Calculated properties

Formula  Space group  System  observed  Functional  Result
Lu2S2Te  Immm  -  -  EV93  hole mass (harmonic mean over directions) 0.357 m_e
Cd3In  Pm-3m  +0.8% biaxial strain in the (001) plane  -  GGA-PBEsol  density of states within about 0.2 eV of the Fermi level 0.339 states/eV per atom; mean Fermi velocity 14.29 10⁵ m/s; mean in-plane stress, positive in tension 0.570 GPa
orthorhombic WV<sub>2</sub>CrN<sub>4</sub>  No. 65  -  -  r2SCAN meta-GGA  magnetic moment 0.67 μB/atom
tetragonal W<sub>2</sub>RuNi  No. 123  -  -  DFT-LDA  formation energy -0.01 eV/atom
C6H4BrNO  P21  at 8 GPa  -  optB86b-vdW  calculated band gap 0.82 eV
trigonal TaSn<sub>2</sub>PtTe<sub>8</sub>  No. 156  -  -  rev-vdW-DF2  volume 28.8 Å³/atom
monoclinic MgAgGaSe<sub>3</sub>  No. 8  -  -  r2SCAN0  calculated smallest direct gap 2.252 eV
anti-La2O3-type Mg<sub>3</sub>N<sub>2</sub>  -  -  Mg3N2 (Ia-3): band gap = 2.8 eV  r2SCANh  calculated smallest direct gap 2.977 eV
tetragonal MnRh<sub>5</sub>Ni<sub>2</sub>  No. 139  -  -  GGA-PBEsol  magnetic moment 0.17 μB/atom
trigonal V<sub>2</sub>Sn<sub>3</sub>SSe<sub>9</sub>  No. 156  -  -  r2SCAN+rVV10  formation energy -0.56 eV/atom
tetragonal ordered Mg<sub>0.5</sub>Cd<sub>0.5</sub>Zn<sub>2</sub>Rh<sub>4</sub>Sn  No. 139  -  -  r2SCAN meta-GGA  volume 14.6 Å³/atom
C6H10S2  P21/c  +1.5% biaxial strain in the (001) plane  -  PET-OMAD-S+D3(BJ) (machine-learned potential)  energy relative to the unstrained cell 0.222 meV/atom; mean in-plane stress, positive in tension 0.214 GPa
cubic NbCoCu<sub>4</sub>  No. 216  on the lattice of NbIrCu4  -  HSE06 hybrid DFT  density of states within about 0.2 eV of the Fermi level 0.402 states/eV per atom; spin polarisation near the Fermi level 27.50 %; largest spin moment on one atom 2.074 μB
1T-TaTe<sub>2</sub>  No. 164  -  TaTe2 (C2/m): band gap = 0 eV (metallic, no gap)  DFT-LDA  calculated band gap 0.00 eV
triclinic C<sub>14</sub>H<sub>16</sub>Cu<sub>2</sub>N<sub>8</sub>S<sub>4</sub>  No. 2  at 0.5 GPa  -  r2SCAN+rVV10  largest spin moment on one atom 0.511 μB
hexagonal TaIn<sub>2</sub>  No. 180  on the lattice of TaSn2  -  r2SCAN+SOC  calculated band gap 0.00 eV